Formula; Symmetry; Case; Functional; Volume [Å3/atom]; experimental value
rhombohedral I6MgRb4; R-3c, #167; -; r2SCAN; 45.0; -
monoclinic HfSc2Se4; C2/m, #12; -; PBEsol; 21.4; -
SrO2; I4/mmm; -; r2SCAN; 13.9; volume 13.76 Å³/atom (diffraction)
Ni2Si; Fm-3m; -; r2SCAN; 12.2; Ni2Si (P63/mmc): volume 10.22 Å³/atom (diffraction)
trigonal GeLiS; P-3m1, #164; -; HSE06; 20.2; -
Ba3B2N4; Pnna; -; r2SCAN; 15.0; Ba3B2N4 (P212121): volume 19.25 Å³/atom (diffraction)
tetragonal AuRhTh; P4/nmm, #129; -; PBE; 21.3; -
stannite Cu2HgSiTe4; I-42m, #121; -; HSE06; 28.2; -
trigonal LiNa3O8S2; P-3m1, #164; -; r2SCAN+rVV10; 11.0; -
rhombohedral BaIO; R-3m, #166; -; r2SCAN; 30.1; -
orthorhombic AgCaSb; Pnma, #62; -; r2SCAN; 25.0; volume 24.75 Å³/atom (diffraction)
Zr5Ge3B; P63/mcm; -; r2SCAN; 18.0; -
orthorhombic As2Cs2Sn; Ibam, #72; -; r2SCAN+rVV10; 39.3; volume 39.40 Å³/atom (diffraction)
rhombohedral Sb5Sn4Y; R-3m, #166; -; r2SCAN; 29.4; -
cubic Au2HgSr; Fm-3m, #225; -; r2SCAN; 24.0; -
hexagonal lead iodide; P6_3/mmc, #194; -; HSE06+D3; 39.8; PbI2 (R-3m): volume 41.84 Å³/atom (diffraction)
triclinic CrF8Hg; P-1, #2; -; r2SCAN+rVV10; 13.0; -
monoclinic HgRbS3Y; P2_1/m, #11; -; r2SCAN+rVV10; 28.5; -
hexagonal BaMg4Sr; P6_3mc, #186; -; r2SCAN; 32.7; -
orthorhombic LiO3RbTi; Cmcm, #63; -; PBEsol; 13.0; -
tetragonal Al2Pt2SiZn; P-4m2, #115; -; r2SCAN; 16.7; -
tetragonal CsGe3Pt4; P4/mmm, #123; -; r2SCAN+rVV10; 21.4; -
Tl2TeCl6; Fm-3m; -; r2SCAN+rVV10; 27.8; volume 28.68 Å³/atom (diffraction)
orthorhombic NbO4Sb; Pna2_1, #33; -; r2SCAN+rVV10; 13.4; volume 13.47 Å³/atom (diffraction)
orthorhombic KLuMgS3; Cmcm, #63; -; HSE06+D3; 23.5; -
monoclinic rhenium(V) oxide; P2/m, #10; no spin; r2SCAN; 12.5; -
Na5Pb2H; Immm; -; r2SCAN; 27.5; -
rhombohedral BiCuO2; R-3m, #166; -; HSE06; 17.2; -
hexagonal As2CaGa2; P6_3/mmc, #194; -; r2SCAN+rVV10; 22.6; -
rhombohedral HgO3Si; R-3, #148; -; HSE06; 10.9; -
orthorhombic Ge3Ru2Y3; Cmcm, #63; -; r2SCAN+rVV10; 19.9; -
orthorhombic FO3SrV; Pnma, #62; -; r2SCAN; 15.3; -